Compound	Symmetry	System	Theory	Remark	Result	measured
rhombohedral SrZnGe$_{2}$O$_{6}$	R$\bar{3}$	-	PBEsol	-	electron effective mass m* 0.36 m_e	-
rhombohedral NbSnPtS$_{6}$	R3	-	HISS+SOC	-	density of states within about 0.2 eV of the Fermi energy 0.283 states/eV per atom	-
orthorhombic IrPt$_{3}$Cu$_{2}$Al$_{3}$	Pmm2	-	r2SCAN	-	cell length a 4.173 Å; length of lattice vector b 4.291 Å; c-axis length 8.175 Å; density 11.18 g/cm3; avg. NN distance r$_{NN}$ 2.473 Å	-
orthorhombic ordered Ag$_{2}$Cd$_{0.5}$Hg$_{0.5}$Br$_{4}$	Amm2	-	revTPSS	-	volume 34.2 Å³/atom	-
NaHSe	P21/m	-	BEEF-vdW	-	Θ$_{D}$ (elastic) 209.5 K	-
rhombohedral CrNbO$_{3}$	R$\bar{3}$c	-	PET-OMat-S (machine-learned potential)	-	lowest q = 0 optical phonon frequency ν$_{opt}$ (minus sign if imaginary) -101.0 cm-1	-
monoclinic PtPdSi$_{2}$	P2$_{1}$/m	-	PBEsol	-	lowest q = 0 optical phonon frequency ν$_{opt}$ (minus sign if imaginary) 65.73 cm-1	-
anatase (titanium(IV) oxide)	-	+2.25% [001]/[110] shear strain	r2SCAN	-	electron effective mass m* 0.63 m_e	unstrained TiO2 (anatase, I41/amd): electron mass = 1 m_e (single crystal)
hexagonal MnNiGe	P6$_{3}$/mmc	↑↓↑↓ spin order	HSE06	-	calculated E$_{g}$ 0.00 eV	-
monoclinic trizinc diantimonide (Zn$_{3}$Sb$_{2}$)	C2/m	+2.4% isotropic strain within the (010) plane	r2SCAN	-	volume 26.3 Å³/atom	-
cubic USn	Pm$\bar{3}$m	-	PBEsol+SOC	-	density of states within about 0.2 eV of the Fermi energy 2.928 states/eV per atom; highest spin moment of any atom 2.369 Bohr magnetons; magnitude of the largest atomic orbital magnetic moment 2.200 Bohr magnetons	-
4Hc-TaSe2	P63mc	+1% biaxial strain in the (0001) plane, other dimensions held	rev-vdW-DF2	-	calculated E$_{g}$ 0.00 eV	unstrained TaSe2 (phase not stated): band gap = 0 eV (a metal, no gap)
cubic columbium carbide (NbC)	F$\bar{4}$3m	-	PET-MAD-S 1.6 (machine-learned potential)	-	E$_{f}$ -0.14 eV atom⁻¹	NbC (Fm-3m): formation enthalpy = -141 kJ/mol
orthorhombic LaPd$_{4}$Ga	Cmmm	-	r2SCAN+rVV10	-	density of states within about 0.2 eV of the Fermi energy 0.294 states/eV per atom	-
tetragonal TaW$_{2}$Mo$_{5}$	P4$_{2}$/mmc	-	r2SCAN	-	volume 15.9 Å³/atom	-
trigonal RuNi$_{3}$Co$_{2}$	P3m1	-	PET-OMat-S (machine-learned potential)	-	E$_{f}$ 0.09 eV atom⁻¹	-
Ta4Nb3W	P4/mmm	-	HSE06	doubtful: it includes the strain energy of another functional's geometry	E$_{f}$ -0.02 eV atom⁻¹	-
trigonal Cs$_{2}$AgCoCl$_{6}$	P$\bar{3}$m1	with the lattice vectors of Rb$_{2}$AgCoCl$_{6}$	r2SCAN	-	bulk elastic modulus 15 GPa	-
Pd3PtNi6	Cm	Cm order with 41% unlike pairs	PET-OMat-S (machine-learned potential)	-	shear modulus (VRH average) 66.86 GPa; Young's modulus E in the Hill approximation 179.4 GPa; maximum zone-centre phonon frequency ω$_{max}$ of the modelled cell 259.9 cm-1; energy difference ΔE with respect to the Pm arrangement having 54% dissimilar-atom pairs -12.67 meV atom⁻¹; Poisson's ratio (Voigt–Reuss–Hill average) 0.342; speed of sound (longitudinal, polycrystalline) 4.969 km/s	-
AgC4N3	Ima2	at 6 GPa	SevenNet-l3i5+D3(BJ) (machine-learned potential)	-	volume 12.5 Å³/atom	-
Pb2STe	C2/m	-	r2SCAN0	-	calculated E$_{g}$ 1.76 eV	-
K2Li2HfTe4	C2/m	-	HSE06	-	calculated minimum direct band gap 1.104 eV; shear modulus (VRH average) 14.97 GPa; Young's modulus E in the Hill approximation 37.49 GPa; Poisson's ratio (Voigt–Reuss–Hill average) 0.253; speed of sound (longitudinal, polycrystalline) 3.075 km/s; speed of sound (shear waves, polycrystal) 1.769 km/s	-
Sr2Nb2O7	Cmc21	-2.4% uniaxial strain along [001]	HSE06	-	calculated E$_{g}$ 4.05 eV	unstrained Sr2Nb2O7 (layered perovskite, Cmc21): band gap = 3.9 eV
monoclinic Ag$_{2}$NiPbO$_{4}$	P2/m	-	CHGNet 0.3.0 (machine-learned potential)	not the ground state; without LO-TO splitting	highest phonon wavenumber at q = 0 (without LO–TO splitting) 468 cm-1	-
tetragonal Ir$_{4}$Cu$_{3}$Al	I4/mmm	-	PET-OMAD-S (machine-learned potential)	without LO-TO splitting	highest phonon wavenumber at q = 0 (without LO–TO splitting) 354 cm-1	-
tetragonal ordered Mg$_{0.4}$Cd$_{0.6}$S	I$\bar{4}$m2	-	rSCAN	-	E$_{f}$ -1.14 eV atom⁻¹	-
Ca6As3P	Cm	on the lattice of Sr6As3P	LDA	-	electron effective mass m* 0.15 m_e	-
trigonal Ti$_{10}$Si$_{6}$C	P$\bar{3}$1m	-	r2SCAN	-	density of states within about 0.4 eV of the Fermi energy 0.649 states/eV per atom	-
monoclinic Hf$_{5}$VC$_{6}$	C2/m	-	PET-OMAD-S (machine-learned potential)	-	lowest q = 0 optical phonon frequency ν$_{opt}$ (minus sign if imaginary) 134.9 cm-1	-
rhombohedral Au$_{2}$InSn	R$\bar{3}$m	-	OFR2	doubtful: it relaxed to a cell whose proportions differ from the given one's by over 8%	volume 22.5 Å³/atom	-
monoclinic C$_{6}$H$_{14}$N$_{2}$	P2$_{1}$/c	+0.75% isotropic strain within the (001) plane	HSE06+D3	-	calculated minimum direct band gap 5.857 eV; directionally averaged hole effective mass (harmonic mean) 2.167 m_e	-
NiGeS2	P4/nmm	-	HSE06	doubtful: it includes the strain energy of another functional's geometry	E$_{f}$ -0.15 eV atom⁻¹	-